TiIr2Zn in P4/mmm, #123
functional: PBEsol
resistivity times mean free path, ρλ (in the basal plane): 38.03 10⁻¹⁶ Ω m²
resistivity times mean free path, ρλ (along c): 27.87 10⁻¹⁶ Ω m²
Poisson's ratio (Hill average): 0.329
longitudinal speed of sound in a polycrystal: 5.037 km/s
transverse speed of sound in a polycrystal: 2.540 km/s
elastic Debye temperature: 352.9 K

L10 PdCd
functional: AM05
resistivity times mean free path, ρλ (in the basal plane): 14.63 10⁻¹⁶ Ω m²
resistivity times mean free path, ρλ (along c): 8.181 10⁻¹⁶ Ω m²

SrRuGa in P4/nmm, #129
functional: PBEsol
resistivity times mean free path, ρλ (in the basal plane): 16.55 10⁻¹⁶ Ω m²
resistivity times mean free path, ρλ (along c): 30.75 10⁻¹⁶ Ω m²
Poisson's ratio (Hill average): 0.277
longitudinal speed of sound in a polycrystal: 3.474 km/s
transverse speed of sound in a polycrystal: 1.931 km/s
elastic Debye temperature: 224.7 K

SrScPt2Ga2 in P-3m1, #164
functional: PBEsol
resistivity times mean free path, ρλ (in the basal plane): 10.55 10⁻¹⁶ Ω m²
resistivity times mean free path, ρλ (along c): 27.90 10⁻¹⁶ Ω m²
Poisson's ratio (Hill average): 0.344
longitudinal speed of sound in a polycrystal: 3.731 km/s
transverse speed of sound in a polycrystal: 1.820 km/s
elastic Debye temperature: 223.6 K

TiIn in P4/mmm, #123
functional: PBEsol
resistivity times mean free path, ρλ (in the basal plane): 10.16 10⁻¹⁶ Ω m²
resistivity times mean free path, ρλ (along c): 15.34 10⁻¹⁶ Ω m²

LaCuSb in P-6m2, #187, on the lattice of LaPtSb
functional: BEEF-vdW
resistivity times mean free path, ρλ (in the basal plane): 17.88 10⁻¹⁶ Ω m²
resistivity times mean free path, ρλ (along c): 14.71 10⁻¹⁶ Ω m²

RhPdZnAl in P4mm, #99, on the lattice of RhPdZnGa
functional: BEEF-vdW
resistivity times mean free path, ρλ (in the basal plane): 12.13 10⁻¹⁶ Ω m²
resistivity times mean free path, ρλ (along c): 20.67 10⁻¹⁶ Ω m²

WNi2Al in P4/mmm, #123
functional: r2SCAN
resistivity times mean free path, ρλ (in the basal plane): 5.745 10⁻¹⁶ Ω m²
resistivity times mean free path, ρλ (along c): 9.808 10⁻¹⁶ Ω m²

SrCa in R-3m, #166, on the lattice of BaCa
functional: SOGGA11
resistivity times mean free path, ρλ (in the basal plane): 15.10 10⁻¹⁶ Ω m²
resistivity times mean free path, ρλ (along c): 15.63 10⁻¹⁶ Ω m²

ScAgSn in P-6m2
functional: r2SCAN
resistivity times mean free path, ρλ (in the basal plane): 19.83 10⁻¹⁶ Ω m²
resistivity times mean free path, ρλ (along c): 11.90 10⁻¹⁶ Ω m²

LiO in P4_2/mmc, #131, on the lattice of AgO
functional: r2SCAN
resistivity times mean free path, ρλ (in the basal plane): 13.13 10⁻¹⁶ Ω m²
resistivity times mean free path, ρλ (along c): 5.689 10⁻¹⁶ Ω m²

BaCaCu in I4mm, #107
functional: r2SCAN
resistivity times mean free path, ρλ (in the basal plane): 16.64 10⁻¹⁶ Ω m²
resistivity times mean free path, ρλ (along c): 20.41 10⁻¹⁶ Ω m²

SrLaAg2Ga2 in P-3m1, #164
functional: PBEsol
resistivity times mean free path, ρλ (in the basal plane): 13.52 10⁻¹⁶ Ω m²
resistivity times mean free path, ρλ (along c): 14.68 10⁻¹⁶ Ω m²
Poisson's ratio (Hill average): 0.324
longitudinal speed of sound in a polycrystal: 3.288 km/s
transverse speed of sound in a polycrystal: 1.678 km/s
elastic Debye temperature: 194.0 K

ZrPd2P2 in P-3m1, #164
functional: PBEsol
resistivity times mean free path, ρλ (in the basal plane): 9.666 10⁻¹⁶ Ω m²
resistivity times mean free path, ρλ (along c): 7.870 10⁻¹⁶ Ω m²
Poisson's ratio (Hill average): 0.333
longitudinal speed of sound in a polycrystal: 5.702 km/s
transverse speed of sound in a polycrystal: 2.853 km/s
elastic Debye temperature: 377.1 K

TiZr2 in I4/mmm, #139, on the lattice of HfZr2
functional: PBEsol
resistivity times mean free path, ρλ (in the basal plane): 6.243 10⁻¹⁶ Ω m²
resistivity times mean free path, ρλ (along c): 10.63 10⁻¹⁶ Ω m²

LaCuIn3 in I4mm
functional: PBEsol
resistivity times mean free path, ρλ (in the basal plane): 18.44 10⁻¹⁶ Ω m²
resistivity times mean free path, ρλ (along c): 22.95 10⁻¹⁶ Ω m²
Poisson's ratio (Hill average): 0.314
longitudinal speed of sound in a polycrystal: 3.788 km/s
transverse speed of sound in a polycrystal: 1.971 km/s
elastic Debye temperature: 230.2 K

TiHf3 in P4/mmm, #123
functional: r2SCAN
resistivity times mean free path, ρλ (in the basal plane): 7.766 10⁻¹⁶ Ω m²
resistivity times mean free path, ρλ (along c): 4.920 10⁻¹⁶ Ω m²

CaZnGa in P63/mmc
functional: PBEsol
resistivity times mean free path, ρλ (in the basal plane): 19.27 10⁻¹⁶ Ω m²
resistivity times mean free path, ρλ (along c): 7.941 10⁻¹⁶ Ω m²
Poisson's ratio (Hill average): 0.185
longitudinal speed of sound in a polycrystal: 4.710 km/s
transverse speed of sound in a polycrystal: 2.927 km/s
elastic Debye temperature: 351.0 K

ScIn3 in I4/mmm, on the lattice of YIn3
functional: PBEsol
resistivity times mean free path, ρλ (in the basal plane): 12.01 10⁻¹⁶ Ω m²
resistivity times mean free path, ρλ (along c): 9.980 10⁻¹⁶ Ω m²

alpha-Ti, +2% uniaxial strain along [0001]
functional: PBEsol
resistivity times mean free path, ρλ (in the basal plane): 13.28 10⁻¹⁶ Ω m²
resistivity times mean free path, ρλ (along c): 9.563 10⁻¹⁶ Ω m²
energy relative to the unstrained cell: 2.864 meV/atom
uniaxial stress, positive in tension: 2.758 GPa

ScZrInGa in P4mm, #99
functional: PBEsol
resistivity times mean free path, ρλ (in the basal plane): 10.43 10⁻¹⁶ Ω m²
resistivity times mean free path, ρλ (along c): 42.24 10⁻¹⁶ Ω m²
Poisson's ratio (Hill average): 0.277
longitudinal speed of sound in a polycrystal: 4.828 km/s
transverse speed of sound in a polycrystal: 2.680 km/s
elastic Debye temperature: 329.3 K

NbWC in P3m1
functional: r2SCAN
resistivity times mean free path, ρλ (in the basal plane): 11.30 10⁻¹⁶ Ω m²
resistivity times mean free path, ρλ (along c): 9.610 10⁻¹⁶ Ω m²

YZrB4 in P6/mmm, #191, 1 + 1 superlattice
functional: PBEsol
resistivity times mean free path, ρλ (in the basal plane): 11.64 10⁻¹⁶ Ω m²
resistivity times mean free path, ρλ (along c): 15.35 10⁻¹⁶ Ω m²
Poisson's ratio (Hill average): 0.133
longitudinal speed of sound in a polycrystal: 9.170 km/s
transverse speed of sound in a polycrystal: 5.966 km/s
elastic Debye temperature: 878.9 K

fcc Ca in Fm-3m, #225, +1.5% uniaxial strain along [111]
functional: SCAN
resistivity times mean free path, ρλ (in the basal plane): 12.28 10⁻¹⁶ Ω m²
resistivity times mean free path, ρλ (along c): 13.30 10⁻¹⁶ Ω m²

MgTiTa in P4/nmm, #129
functional: PBEsol
resistivity times mean free path, ρλ (in the basal plane): 10.94 10⁻¹⁶ Ω m²
resistivity times mean free path, ρλ (along c): 16.32 10⁻¹⁶ Ω m²
Poisson's ratio (Hill average): 0.265
longitudinal speed of sound in a polycrystal: 4.416 km/s
transverse speed of sound in a polycrystal: 2.497 km/s
elastic Debye temperature: 310.6 K

WPt5 in R32
functional: PBEsol
resistivity times mean free path, ρλ (in the basal plane): 12.40 10⁻¹⁶ Ω m²
Poisson's ratio (Hill average): 0.360
longitudinal speed of sound in a polycrystal: 4.518 km/s
transverse speed of sound in a polycrystal: 2.115 km/s
elastic Debye temperature: 287.3 K

TiZnIn2 in P4/mmm, #123
functional: r2SCAN
resistivity times mean free path, ρλ (in the basal plane): 17.12 10⁻¹⁶ Ω m²
resistivity times mean free path, ρλ (along c): 17.18 10⁻¹⁶ Ω m²

fcc Pd, +0.8% uniaxial strain along [111]
functional: PBEsol
resistivity times mean free path, ρλ (in the basal plane): 3.929 10⁻¹⁶ Ω m²
resistivity times mean free path, ρλ (along c): 4.300 10⁻¹⁶ Ω m²
energy relative to the unstrained cell: 0.574 meV/atom
uniaxial stress, positive in tension: 1.583 GPa

OsB2 in P6_3/mmc, #194
functional: PBEsol
resistivity times mean free path, ρλ (in the basal plane): 18.55 10⁻¹⁶ Ω m²
resistivity times mean free path, ρλ (along c): 10.59 10⁻¹⁶ Ω m²
Poisson's ratio (Hill average): 0.258
longitudinal speed of sound in a polycrystal: 6.775 km/s
transverse speed of sound in a polycrystal: 3.869 km/s
elastic Debye temperature: 616.6 K
experiment: OsB2 (orthorhombic, Pmmn): Debye temperature 550 K (ceramic, calorimetric, heat capacity)

V2Ga in I4/mmm, #139
functional: PBEsol
resistivity times mean free path, ρλ (in the basal plane): 7.400 10⁻¹⁶ Ω m²
Poisson's ratio (Hill average): 0.273
longitudinal speed of sound in a polycrystal: 6.474 km/s
transverse speed of sound in a polycrystal: 3.617 km/s
elastic Debye temperature: 504.0 K

MgPtNiZn in I-4m2
functional: r2SCAN
resistivity times mean free path, ρλ (in the basal plane): 13.93 10⁻¹⁶ Ω m²
resistivity times mean free path, ρλ (along c): 7.476 10⁻¹⁶ Ω m²

La2YCd in P4/mmm, #123
functional: PBEsol
resistivity times mean free path, ρλ (in the basal plane): 14.76 10⁻¹⁶ Ω m²
resistivity times mean free path, ρλ (along c): 11.11 10⁻¹⁶ Ω m²
Poisson's ratio (Hill average): 0.283
longitudinal speed of sound in a polycrystal: 3.223 km/s
transverse speed of sound in a polycrystal: 1.774 km/s
elastic Debye temperature: 190.7 K